Calculated properties

Within GGA-PBE, the Sb2SeTe2 (010) surface (space group C2/m) (8.4 Å thick) is found to have an EA of 4.04 eV.

Within r²SCAN, the PbTe (010) surface (space group P6_3/mmc) (11.6 Å thick) is found to have an EA of 4.19 eV. Experiment gives PbTe (Fm-3m) an electron affinity of 4.6 eV (photoemission).

Within GGA-PBEsol, the α-LiSiNO (100) surface (5.2 Å thick) is found to have an EA of 2.46 eV.

The (11-20) surface of BAlN2 (space group P3m1) (8.6 Å film) was studied in GGA-PBEsol, where its EA equals 2.47 eV.